In3CuS3Te2 (No. 189)
functional: DFT (PBE)
lowest optical-branch frequency at the BZ center (negative for an imaginary mode): -63.89 cm-1

Nb2CAs MAX phase (No. 194), +1.5% biaxial strain parallel to (0001)
functional: MACE-MPA-0 (machine-learned potential)
strain energy Es: 5.383 meV atom⁻¹
mean biaxial stress (tension positive): 3.897 GPa

GeBiSbSe4 (No. 160), +1.5% (0001) biaxial strain, out-of-plane dimension fixed
functional: PET-OMat-S (machine-learned potential)
remark: doubtful: it relaxed to a cell whose proportions differ from the given one's by over 8%
strain energy Es: 3.110 meV atom⁻¹
mean biaxial stress (tension positive): 1.230 GPa

InAl2BP4 (No. 156)
functional: PET-OMAD-S (machine-learned potential)
remark: without LO-TO splitting
highest phonon wavenumber at q = 0 (without LO–TO splitting): 675 cm-1

ordered W0.5Mo0.5O3 (No. 25), under uniaxial strain of +0.75% in the [001] direction
functional: SevenNet-l3i5 (machine-learned potential)
strain energy Es: 0.342 meV atom⁻¹
tension-positive uniaxial stress: 0.966 GPa

CoB (No. 62)
functional: PET-MAD-S 1.6 (machine-learned potential)
cell volume per atom: 7.5 Å3/atom
measured: volume 7.86 Å³/atom (diffraction)

AlB5N6 (No. 156), uniaxially strained by +2% along [1-100], zero transverse strain
functional: GFN1-xTB (tight binding)
computed E_gap: 0.94 eV

MgGeZnO3 (No. 156), in the MgCdZnO3 lattice
functional: DFT (PBEsol)
electron effective mass m*: 0.45 m_0

W2Se3Te (P-3m1), P-3m1 order with 24% unlike pairs
functional: GLLB-SC
mh* (harmonic average over directions): 1.359 m_0

wurtzite CuCl (No. 186)
functional: GFN1-xTB (tight binding)
cell volume per atom: 20.9 Å3/atom
measured: volume 21.25 Å³/atom (diffraction)

CsVOF4 (No. 62)
functional: PBE+U
largest atomic spin magnetic moment: 0.000 μB

ZrSi7C8 (No. 156)
functional: GLLB-SC
mh* (harmonic average over directions): 0.429 m_0

Mg10GeBi (C2)
functional: SCAN
remark: doubtful: it includes the strain energy of another functional's geometry
heat of formation: -0.05 eV/atom

W2MoSi6 (C222), -1.6% biaxial strain in the (100) plane
functional: r2SCAN meta-GGA
cell volume per atom: 13.0 Å3/atom

InAl2NP2 (P3m1)
functional: PBEsol+D3(BJ)
cell volume per atom: 18.0 Å3/atom

Sc3InO6 (No. 146)
functional: GW (G₀W₀@PBEsol)
computed E_gap: 5.27 eV

TiWO5 (No. 6)
functional: r2SCAN meta-GGA
heat of formation: -2.64 eV/atom

LaNi4Cu (P-6m2)
functional: MACE-MPA-0 (machine-learned potential)
cell volume per atom: 14.7 Å3/atom

ordered Sn0.5Ge0.5F4, 2D form
functional: DFT (PBE)
remark: doubtful
computed minimum vertical band gap: 4.043 eV

Cr3Fe3Ni2C2 (No. 115), under uniaxial strain of +0.8% in the [110] direction
functional: DFT (PBEsol)
remark: doubtful
cell volume per atom: 10.4 Å3/atom

Ge2SSe3 (C2)
functional: SevenNet-0 (machine-learned potential)
bulk modulus B: 15 GPa

LiMg6InO8 (No. 123), -0.75% biaxial strain parallel to (110)
functional: DFT (PBE)
remark: doubtful
mh* (harmonic average over directions): 1.473 m_0

Rh2P (No. 225)
functional: rSCAN
heat of formation: -0.79 eV/atom

Al4TeSe2S (No. 156), in the Ga4TeSe2S lattice
functional: PBEsol+D3(BJ)
computed E_gap: 0.66 eV

W3NbS8 (No. 187)
functional: DFT (PBE)
remark: doubtful: it includes the strain energy of another functional's geometry
heat of formation: -0.90 eV/atom

ordered Hg0.2Cd0.8S (No. 160)
functional: Stillinger-Weber (force field)
remark: without LO-TO splitting
highest phonon wavenumber at q = 0 (without LO–TO splitting): 380 cm-1

Pb3S2Se (P-3m1)
functional: AM05
elastic constant C33: 80.07 GPa
elastic constant C44: 47.93 GPa
Poisson's ratio (Hill): 0.257
isotropic aggregate VP: 3.530 km s⁻¹
polycrystalline transverse sound velocity: 2.018 km s⁻¹
elastic-constant Debye temperature TD: 221.6 K

cubic Cs3AlF6, under uniaxial strain of +1% in the [111] direction
functional: DFT (PBEsol)
ε(0): 12.2

ordered Sn0.25Ge0.75O2 (No. 3), under uniaxial strain of +2% in the [001] direction
functional: DFT (PBEsol)
electron effective mass m*: 0.19 m_0

Li2SrNb2O7 (No. 63), -0.75% biaxial strain parallel to (001)
functional: HSE06@PBE
computed E_gap: 3.72 eV

WMoAl10 (P312), +6.75% shear strain between [11-20] and [1-100]
functional: DFT (PBE)
electronic DOS in a window of about ±0.4 eV centered on the Fermi energy: 0.210 states/eV per atom
shear stress σs: 5.767 GPa

V3InN4 (Pm-3m)
functional: DFT (PBE)
remark: not the ground state
ρ_calc: 6.660 g/cm3
mean NN distance: 2.161 angstrom
unit-cell parameter a: 4.321 angstrom
average of the 6 shortest interatomic distances from the V site: 2.161 angstrom